{"compound": "TiPtGe", "space_group": "P4/nmm", "system": "+1.5% biaxial strain in the (001) plane", "method": "PET-OMAD-S (machine-learned potential)", "energy relative to the unstrained cell [meV/atom]": 4.173, "mean in-plane stress, positive in tension [GPa]": 2.595}
{"compound": "FePd4Pt4", "space_group": "C2/m", "method": "PET-OMat-S (machine-learned potential)", "bulk modulus [GPa]": 138}
{"compound": "RbHg2AlTe4", "space_group": "I222", "method": "PET-OMAD-S+D3(BJ) (machine-learned potential)", "remark": "doubtful: it relaxed to a cell whose proportions differ from the given one's by over 8%", "lowest optical phonon at the zone centre (negative if imaginary) [cm⁻¹]": 14.53}
{"compound": "Ag3Cu3Ga2", "space_group": "Pmmm", "system": "lattice fixed to that of Pd3Cu3Ga2", "method": "BEEF-vdW", "density of states within about 0.2 eV of the Fermi level [states/eV per atom]": 0.285}
{"compound": "4H-Ag", "system": "+2% [11-20] uniaxial strain", "method": "r2SCAN", "density of states within about 0.2 eV of the Fermi level [states/eV per atom]": 0.264, "mean Fermi velocity [10⁵ m/s]": 14.36, "energy relative to the unstrained cell [meV/atom]": 0.725, "uniaxial stress, positive in tension [GPa]": 1.173}
{"compound": "Y4Au4SiGe3", "space_group": "Cm", "system": "(010) plane strained biaxially by -1.2%", "method": "HISS", "calculated band gap [eV]": 0.0}
{"compound": "tetragonal scheelite BiVO4", "method": "r2SCAN+SOC", "calculated smallest direct gap [eV]": 2.361}
{"compound": "BaMg6Li2Au2", "space_group": "Amm2", "method": "PET-OMAD-S (machine-learned potential)", "remark": "without LO-TO splitting", "top optical phonon [cm-1]": 348}
{"compound": "alpha-Cr", "method": "PBEsol+DMFT", "largest lasting moment of a d shell in the paramagnet [μB]": 0.117, "largest instantaneous moment of a d shell [μB]": 1.931, "mass enhancement of the quasiparticles": 1.236}
{"compound": "Ga3In3As4Sb2", "space_group": "P3m1", "method": "r2SCAN", "density [g/cm³]": 5.464, "mean distance to the nearest neighbour [Å]": 2.570, "lattice constant a [Å]": 4.270, "lattice constant c [Å]": 21.11, "mean distance from the In site to its 4 nearest neighbours [Å]": 2.700}
{"compound": "Ag2Sb2MnTe6", "space_group": "C2/m", "method": "MS0", "density of states within about 0.4 eV of the Fermi level [states/eV per atom]": 0.408, "spin polarisation near the Fermi level [%]": 35.44, "largest spin moment on one atom [μB]": 4.123}
{"compound": "HgAg4", "space_group": "Immm", "method": "r2SCAN+rVV10", "volume [Å³/atom]": 18}
{"compound": "Mg4Se2I3Br", "space_group": "Cm", "method": "r2SCAN+D3(BJ)", "remark": "doubtful", "mean electron mass [m_e]": 0.40}
{"compound": "NaAlS2", "space_group": "R3m", "method": "PBEsol", "remark": "doubtful: the cell is unstable against strain in DFT", "elastic constant C11 [GPa]": 116.8, "elastic constant C12 [GPa]": 40.28, "elastic constant C13 [GPa]": 20.54, "elastic constant C33 [GPa]": 139.1, "elastic constant C44 [GPa]": -22.16}
{"compound": "CuAu-ordered In0.5Ga0.5P", "system": "(001) plane strained biaxially by +2.4%", "method": "PBEsol", "remark": "without LO-TO splitting", "top optical phonon [cm-1]": 323, "experiment": "unstrained In0.5Ga0.5P (alloy, F-43m): highest zone-centre phonon = 372 cm⁻¹ (infrared transmission)"}
{"compound": "VWCN", "space_group": "P3m1", "system": "+1.6% uniaxial strain along [1-100], other dimensions held", "method": "MACE-MPA-0 (machine-learned potential)", "energy relative to the unstrained cell [meV/atom]": 3.218, "uniaxial stress, positive in tension [GPa]": 6.645}